First-principles data

[PBEsol] Pd2GeSi (P21): crystal density = 8.741 g cm⁻³, average nearest-neighbor distance ⟨d_NN⟩ = 2.481 Å, cell parameter a = 4.964 Å, b lattice parameter = 4.708 Å, unit-cell edge length c = 5.129 Å, conventional unit cell angle β = 96.41 °
[PBEsol] cubic perovskite ZrBaO₃: ΔH_f = -3.40 eV/atom [experiment: formation enthalpy -1769 kJ/mol (cubic, 298 K)]
[LDA] tetragonal manganese nickel gallium nitride Mn₂NiGaN (P4/mmm), sheared by +3.6% between the [001] and [100] axes: computed band gap = 0.00 eV
[LDA] fcc Au: volume = 16.6 A^3/atom [experiment: volume 16.96 Å³/atom (diffraction)]
[rev-vdW-DF2] orthorhombic GeSe, -1% equibiaxial strain in (100): volume = 23.2 A^3/atom [experiment: unstrained GeSe (Pnma): volume 22.91 Å³/atom (diffraction)]
[PBE+D3(BJ)] tetragonal tungsten germanide WGe₂ (I4/mmm): DOS near E_F (about ±0.2 eV) = 0.283 states/eV per atom, ⟨v_F⟩ = 4.639 10⁵ m/s
[PBEsol] monoclinic Na₃PS₂Se₂ (Cc), ordered P1 structure: volume = 22.3 A^3/atom
[SevenNet-l3i5 (machine-learned potential)] rhombohedral ordered CdSn₀.₅Ge₀.₅O₃ (R3): minimum optical phonon frequency ω_min at the Γ point (imaginary modes negative) = 81.25 cm^-1
[MACE-MPA-0 (machine-learned potential)] cubic RuHfLaKO₆ (F4̄3m): volume = 13.2 A^3/atom
[LDA] rhombohedral Si₂CSn (R3m) (remark: doubtful: it includes the strain energy of another functional's geometry): ΔH_f = 0.24 eV/atom
[PBEsol] TaNiGa2 (I4/mmm): ΔH_f = -0.01 eV/atom
[PBE] monoclinic ordered Si₀.₂₅Ge₀.₇₅O₂ (C2/m): average Si-site bond length (6 nearest neighbors) = 1.825 Å
[rev-vdW-DF2] trigonal PtVSSe₃ (P3m1): cell parameter a = 3.599 Å, unit-cell edge length c = 10.76 Å, crystal density = 7.087 g cm⁻³, average nearest-neighbor distance ⟨d_NN⟩ = 2.481 Å
[PBEsol] rhombohedral ordered In₀.₅Al₁.₅O₃ (R3̄): bulk elastic modulus = 182 GPa
[LDA] orthorhombic titanium chromium silicide Ti₂CrSi₆ (C222): DOS near E_F (about ±0.2 eV) = 0.366 states/eV per atom
[PBEsol] monoclinic hafnium tungsten titanium silicide HfWTi₂Si₄ (Pm): ΔH_f = -0.64 eV/atom
[MACE-MPA-0 (machine-learned potential)] orthorhombic GeS (Pnma) (remark: doubtful: it includes the strain energy of another functional's geometry): ΔH_f = -0.26 eV/atom [experiment: formation enthalpy -69 kJ/mol (298 K)]
[rSCAN] rhombohedral magnesium titanium oxide MgTi₄O₈ (R3̄m), +1.5% equibiaxial strain in (0001): DOS near E_F (about ±0.4 eV) = 0.323 states/eV per atom, E(ε) − E(0) = 4.994 meV atom⁻¹, avg. in-plane stress (+ = tension) = 5.027 GPa
[SCAN] CdHgIn2Al2O8 (Pm) (remark: doubtful): hole eff. mass (directional harmonic avg.) = 2.536 mₑ
[PBE+D3(BJ)] In2SSeTe (R3m), on the lattice of Sb2SSeTe (remark: doubtful: the result may have an error that comes from the set-up or the analysis): mean radius of the first coordination shell around the indium site = 2.803 Å
[TPSS] Ru3Cu2NiAl6 (Cmmm): DOS near E_F (about ±0.4 eV) = 0.286 states/eV per atom
[PBEsol] hexagonal LaNi₄Cu intermetallic (P6̄m2), +1.5% [0001] uniaxial strain: cell parameter a = 4.930 Å, unit-cell edge length c = 3.988 Å, crystal density = 8.650 g cm⁻³, average nearest-neighbor distance ⟨d_NN⟩ = 2.513 Å, distance from nickel to the closest atom in its first coordination shell = 2.445 Å, longest Ni bond length in the first coordination shell = 2.480 Å
[rev-vdW-DF2] SnSSe, sheet, in-plane uniaxial ε = +0.75%, ⊥ shortest lattice translation: hole eff. mass (directional harmonic avg.) = 0.382 mₑ, E(ε) − E(0) = 0.433 meV atom⁻¹, uniaxial stress as force per unit width (positive for tension) = 0.442 N/m
[PBEsol] orthorhombic Ti₃HfCN (Amm2), -3% [100] uniaxial strain: DOS near E_F (about ±0.2 eV) = 0.567 states/eV per atom, E(ε) − E(0) = 14.59 meV atom⁻¹, uniaxial normal stress (compression negative) = -11.69 GPa